First-principles data

| Formula | Space group | Case | Method | Remark | Result | lab value |
|---|---|---|---|---|---|---|
| MgMn3Cr8O16 | P-4m2 | - | r²SCAN+U | - | bulk modulus K 187 GPa | - |
| SrCaCd4 | P6/mmm | - | r²SCAN | - | clean-limit coherence length (r2SCAN) 1689 nm; clean-limit London penetration depth (r2SCAN) 52 nm; product λ⟨ω²⟩ of EPC constant and mean square phonon frequency 44.3 meV²; logarithmic moment ω_log of the Eliashberg spectral function at the r2SCAN level 7.2 meV | - |
| Ag2HgGeSe2S2 | C2 | - | r²SCAN+rVV10 | - | theoretical electronic band gap 0.59 eV | - |
| Ag2MgSiSe4 | Pc | - | r²SCAN+rVV10 | - | total magnetic moment per atom 0.00 μ_B/atom | - |
| baddeleyite-type niobium(V) oxynitride | P21/c | - | r²SCAN | - | clamped-ion permittivity ε_∞ computed with the r2SCAN functional 9.39 | - |
| stannite Cu2CdGeSe4 | I-42m | - | r²SCAN+rVV10 | - | theoretical electronic band gap 0.17 eV | band gap = 1.29 eV (α, stannite type) |
| L21 YAg2In | - | - | r²SCAN | - | calculated density 8.30 g/cm³; E_compound − E_competing phases -24 meV per atom; DOS(E_F) 0.33 per eV per atom | - |
| Pb2Ga2S5 | Pbca | - | HSE | - | theoretical minimum direct energy gap 2.64 eV | - |
| Cu2GeSeS2 | Cc | temperature: 300 | HSE | - | c-axis lattice thermal conductivity at 300 K from the Boltzmann transport equation with HSE06 2.50 W/m·K | - |
| Zn2PN3 | Cmc21 | - | r²SCAN | - | κ_lat along the a axis at 300 K from the phonon Boltzmann equation in r2SCAN 29.56 W/m·K; lattice thermal conductivity along the b axis at 300 K (BTE, r2SCAN) 26.95 W/m·K; κ_ph ∥ c (300 K, BTE, r2SCAN) 33.87 W/m·K; phonon MFP at 50% of cumulative κ_L at 300 K from the Boltzmann transport equation with r2SCAN 344.0 nm; isotope-pure κ_ph at T = 300 K, averaged over directions (BTE, r2SCAN) 31.56 W/m·K; 4ph scattering rate Γ_4ph normalised by the total rate for heat-carrying modes at 300 K (BTE with r2SCAN force constants) 5.0 % | - |
| NaAgGa2O4 | I-4 | - | r²SCANh | - | formation energy from the elements -1.71 eV per atom | - |
| Pd4ZnAl3 | R3 | - | r²SCAN | - | calculated density 8.25 g/cm³; E_compound − E_competing phases 33 meV per atom; cohesive energy (E_coh) 4.39 eV per atom; DOS(E_F) 0.40 per eV per atom | - |
| Cu5O2(PO4)2 | P-1 | temperature: 300, mass of: P, mass: 74.9 | Boltzmann equation in r²SCAN+U, with P's mass set to 74.9 | - | mean relative phonon linewidth at 300 K (BTE, r2SCAN+U, one element's mass changed) 5.74 %; κ_C/(κ_P + κ_C) at T = 300 K (phonon BTE, r2SCAN+U, mass substitution on one element) 32.27 %; relative contribution of four-phonon processes to the scattering of heat-carrying modes at 300 K, from the r²SCAN+U Boltzmann transport equation with the atomic mass of one element modified 26.9 %; phonon MFP at 50% κ_L accumulation at 300 K from the r2SCAN+U BTE with the atomic mass of one element modified 2.5 nm | - |
| Sn3Se4 | R-3m | - | HSE06+D3 | - | calculated density 6.35 g/cm³; E_compound − E_competing phases 57 meV per atom | - |
| BiSb3O9 | P21/m | - | HSE | - | total magnetic moment per atom 0.00 μ_B/atom | - |
| Bi2MgSnO6 | R3 | - | Boltzmann equation in the hybrid HSE06 | - | coherence (tunnelling) conductivity normalised to total κ_L at 300 K (HSE06 + BTE) 10.18 %; lattice thermal conductivity anisotropy ratio κ_max/κ_min at 300 K (BTE, HSE06) 1.02; LTC in the most thermally resistive direction at 300 K from the phonon Boltzmann equation at the HSE06 level 3.74 W/m·K; average phonon broadening relative to mode frequency at 300 K from the BTE with the HSE06 hybrid functional 3.65 %; κ_l,avg (HSE06, T = 300 K) 3.76 W/m·K | - |
| YIn7 | Fm-3m | - | r²SCAN | - | average volume per atom 25.7 Å^3/atom | - |
| ZrPd2Cu | I4/mmm | - | r²SCAN | - | shear elastic modulus 63 GPa; modulus of elasticity in tension 169 GPa | - |
| PbMg30FeO32 | P4/mmm | - | r²SCAN+U | - | total magnetic moment per atom 0.00 μ_B/atom | - |
| ZnTiNb2O8 | P2 | temperature: 300 | r²SCAN | - | phonon thermal conductivity κ_ph in the direction where it is highest, from the Boltzmann equation with r2SCAN at 300 K 4.97 W/m·K; isotope-pure κ_ph at T = 300 K, averaged over directions (BTE, r2SCAN) 4.02 W/m·K; 4ph scattering rate Γ_4ph normalised by the total rate for heat-carrying modes at 300 K (BTE with r2SCAN force constants) 8.1 %; phonon MFP at 50% of cumulative κ_L at 300 K from the Boltzmann transport equation with r2SCAN 20.6 nm; κ_lat along the a axis at 300 K from the phonon Boltzmann equation in r2SCAN 4.53 W/m·K; lattice thermal conductivity along the b axis at 300 K (BTE, r2SCAN) 2.53 W/m·K | - |
| Dy4AlS2 | Cmcm | - | r²SCAN | 4f moments left out; the magnetic order is undecided | maximum local moment m_max 0.04 μB; μ_0M 0.03 T; unsigned degree of spin polarisation at E_F 7 % | - |
| SrBi3O7 | Pnma | - | r²SCAN | the magnetic order is undecided | maximum local moment m_max 0.06 μB; μ_0M 0.02 T; unsigned degree of spin polarisation at E_F 2 %; min(E_non-FM) − E_FM 1 meV per magnetic atom | - |
| Ru3AlSi2 | Pmma | - | r²SCAN | - | formation energy from the elements -0.75 eV per atom | - |
| BaBS3(1 2 -1) surface | P21/c | - | r²SCAN | - | E_surf 0.42 J m-2 | - |
| PbCu2O2 | C2/c | - | BSE on r²SCAN | - | X-ray linear dichroism (XLD) at the oxygen K edge 1.37 Mb; energy of the first O K-edge peak below the conduction band minimum (BSE) -0.9 eV | - |
| trititanium aluminide | P63/mmc | - | r²SCAN | - | formation energy from the elements -0.30 eV per atom | formation enthalpy = -100 kJ/mol |
| BiMg2VO6 | Pnma | - | r²SCAN | - | formation energy from the elements -2.48 eV per atom | - |
| Ta4CoAs | I422 | - | r²SCAN+rVV10 | - | calculated density 15.00 g/cm³; E_compound − E_competing phases -52 meV per atom; cohesive energy (E_coh) 7.30 eV per atom; DOS(E_F) 0.31 per eV per atom | - |
| distrontium germanide | Fm-3m | element: Ge | r²SCAN, harmonic | - | one-dimensional root-mean-square displacement of germanium at 298 K from r2SCAN 0.1074 angstrom | - |
| WCo2B4 | Immm | - | the RPA on formation and cohesion (on r²SCAN's orbitals) | from ferromagnetic hcp Co | random-phase-approximation (RPA) formation energy -0.29 eV per atom | - |
| Sr2Sc2O5 | Pbam | - | a fit to the RPA's screening (on r²SCAN's bands) | - | reciprocal screening length 1.40 Å⁻¹ | - |
| CuBSeS | Cc | - | derived from AMSET without the carriers' screening of phonons (r²SCAN's bands fitted to HSE06's, with spin-orbit coupling), and from the phonons' Boltzmann equation (r²SCAN) | - | n-type zT_max at 600 K with κ_lat extrapolated from 300 K 0.205 | - |